Calculated properties

InNaS2 (R-3m) / DFT-LDA / volume 20.2 Å³ per atom; vs expt.: volume 20.76 Å³/atom (diffraction)